HSE06@PBE gives Au2S3 in Fdd2, no. 43 (remark: doubtful: the step to a band edge, which was taken from another method's bands, may not hold here) a calculated bandgap of 0.79 eV. SCAN predicts that a NaCl-type SnSe(001) slab (6.0 Å thick) has an ionization potential of 4.28 eV. As measured, SnSe (orthorhombic (GeS-type, Pnma)) has an ionisation energy of 4.92 eV ((100) face, XPS secondary cut-off). DFT-LDA gives a Heusler Ni2MnSn(110) slab in Fm-3m, no. 225 (8.6 Å thick) a workfunction of 4.50 eV. HSE06 hybrid DFT gives a sheet of Bi3Sb3Se8S an ionization potential of 6.02 eV. WC predicts that Cd incorporated on the Na sublattice in NaYS2 in R-3m, no. 166 (dopant: Cd, 25%) (remark: doubtful) has a net spin magnetic moment per cell of 0.376 μB and a largest atomic spin magnetic moment of 0.107 μB. DFT (PBE) gives Al substituting for Sn in SnGeSTe in R3m (1 in 7) a substitution energy E_sub of 0.13 eV. DFT (PBEsol) gives RbCuTiN2 in P-4m2, no. 115 a unit-cell parameter a of 3.565 angstrom, a cell length c of 6.423 angstrom, a density of 4.575 g cm⁻³, a mean nearest-neighbour (NN) spacing of 2.188 angstrom and an avg. distance from N to its 4 NNs of 2.011 angstrom. PET-OMat-S (machine-learned potential) predicts that a Mn2FeGe(100) slab in Ama2, no. 40 (4.2 Å thick) has a surface energy of 1.61 J m⁻². DFT (PBE) gives TlGaSe2 in I4/mcm, no. 140 a calculated bandgap of 0.57 eV. When TlGaSe2 (C2/c) is measured, the band gap is 1.93 eV (indirect). HSE06 hybrid DFT predicts that Fe4SbAs3S4 in P1, no. 1 (remark: doubtful: it includes the strain energy of another functional's geometry) has an enthalpy of mixing ΔH_mix from the P21/c end members FeSbS and FeAsS of 21.10 meV per atom. DFT (PBEsol) predicts that Lu3GaO6 in R-3, no. 148 has a conduction-band effective mass of 0.39 mₑ. PET-MAD-S 1.6+D3(BJ) (machine-learned potential) gives Br incorporated on the Te sublattice (site 3 of 4) in ordered W0.75Mo0.25Te2 in Pmm2, no. 25 (1 out of 16) a substitution energy E_sub of 0.03 eV.